DFT results

At the DD-RSH-CAM+SOC level, Pb2SeTe (I-42d) shows a calculated direct gap E_g,dir of 0.854 eV. In the lab, PbSe0.5Te0.5 (alloy, Fm-3m) shows a band gap of 0.3 eV (300 K, optical gap).
At the HSE level, B2 O6 Sn1 Ti1 (R-3) (under biaxial strain of -0.8% in the (11-20) plane) shows a calculated direct gap E_g,dir of 3.149 eV.